First-principles data

Crystal; Space group; System; Theory; Remark; E_vac − E_F [eV]; expt.
NiCu; C2/m; (100) surface, 12.1 Å film; PBEsol; -; 5.2; -
vanadium(IV) sulfide; No. 194; ultrathin sheet, layer count 4; LDA; doubtful; 6.3; -
(10-10) Li5Al4 surface; No. 164; 15.4 Å thick layer; PBEsol; -; 3.4; -
(100) CrSnO4 surface; No. 65; 6.5 Å thick layer; PBEsol+U; -; 7.3; -
(100) LaMnRuSi2 surface; No. 119; 4.1 Å thick layer; PBEsol; -; 3.7; -
nickel monohydride; -; film with its surfaces parallel to the (001) planes, thickness of about 7 Å, with substitution of the outermost Ni by Li; AM05; -; 2.8; -
TiW2; C2/m; (110) surface, 7.8 Å film; r2SCAN+SOC; -; 3.9; -
aluminium antimonide; -; film with its surfaces parallel to the (110) planes, thickness of about 8 Å, with substitution of the outermost Sb by Bi; HSE06; doubtful: this k-mesh is coarse for a metal; 4.6; -
NiAs-type NiBi; P63/mmc; (11-20) surface, 8.2 Å film; PBE; -; 4.1; -
C; Fmmm; sheet, 2 layers; r2SCAN+rVV10; -; 4.3; C (graphene, P63/mmc): work function 4.34 eV (monolayer, film)
Ni3In2Bi2; C2/m; (001) surface, 5.2 Å film; BLYP; -; 3.8; -
(11-20) ordered PtNiGe0.5Si0.5 surface; No. 156; 7.8 Å thick layer; PBEsol; -; 5.0; -
(100) rutile molybdenum(IV) oxide surface; -; 9.3 Å thick layer; optB88-vdW; -; 4.9; MoO2 (P21/c): work function 5.9 eV (photoemission spectroscopy)
(110) RuNi surface; No. 123; 5.4 Å thick layer; PBEsol; -; 4.9; -
CuSe2; Pa-3; (001) surface, 12.1 Å film; LDA; -; 5.1; -
Cu; -; (0001) film, about 14 Å thick; LDA; -; 5.1; -
(10-10) chromium gallium carbide MAX phase surface; -; 12.3 Å thick layer; PBEsol; -; 4.0; -
(010) FeCoAs2 surface; No. 31; 5.2 Å thick layer; PBEsol; doubtful; 4.9; -
(001) CoCuTe4 surface; No. 14; 12.7 Å thick layer; PBEsol; -; 4.6; -
CrB-type CaSi; Cmcm; (001) surface, 15.6 Å film; r2SCAN; -; 3.2; -
(11-20) TiTaSi2 surface; No. 187; 8.7 Å thick layer; MS2; -; 3.6; -
NiSb2; -; (100) film, about 10 Å thick, with As for the outermost Sb; PBE; -; 4.7; -
HfSn; -; (11-20) film, about 8 Å thick, with Rh for the outermost Hf; LDA; -; 4.5; -
(001) manganese monoarsenide surface; No. 62; 11.9 Å thick layer; PBEsol; -; 4.7; -
(11-20) ordered Hf0.75Zr0.25N surface; No. 166; 8.0 Å thick layer; LDA; -; 3.3; -
Pb6SeS5; C2/m; (010) surface, 6.4 Å film; optB88-vdW; -; 4.3; -
ZrSeTe; No. 156; ultrathin sheet, layer count 3; LDA; doubtful; 5.1; -
HfSnS2Se2; No. 12; ultrathin sheet, number of layers: 1; PBE+D3(BJ); -; 5.9; -
CoPd; -; film with its surfaces parallel to the (001) planes, ~9 Å thick ({311} of the parent cubic lattice); LDA; -; 5.2; -
BiSbTa2Se8; -; sheet; PBEsol; -; 5.6; -
(001) bcc elemental iron surface; No. 229; 18.4 Å thick layer; PBE; -; 3.9; work function 4.68 eV (bcc, single crystal, (001) face)
TaMo; -; film with its surfaces parallel to the (010) planes, ~9 Å thick ({110} of the parent cubic lattice); LDA; -; 4.4; -